When C on the N site (CN) (next to 3 Sc and 3 Y) in InSc4YN6 (space group P-3m1, trigonal) (1 in 18) is calculated with hybrid DFT (HSE06) (remark: doubtful: the run may have ended in a false, metastable or unconverged electronic or spin state), the calculated largest gap near EF is 0.868 eV and the calculated gap between the highest occupied and lowest unoccupied levels is 0.000 eV.
When strontium nickel molybdate (Sr2NiMoO6) (space group Fm-3m, cubic) is calculated with hybrid DFT (HSE06), the calculated band gap Eg is 2.87 eV. When Sr2NiMoO6 (I4/m) is measured, the band gap is 2.1 eV (nanostructure, optical absorption).
When Ge on the In site (GeIn) in InAuMg2 (space group P4/mmm, tetragonal) (1 in 8) is calculated with N12 (remark: doubtful: it includes the strain energy of another functional's geometry), the substitution energy is 0.25 eV.
When SnFe2Ba3O9 (space group P4/mmm, tetragonal) is calculated with DFT-LDA, the DOS within ~0.4 eV of EF is 0.226 states/eV per atom, the electron spin polarization in an energy window around EF is -18.20 % and the maximum site-projected spin moment is 3.003 μB.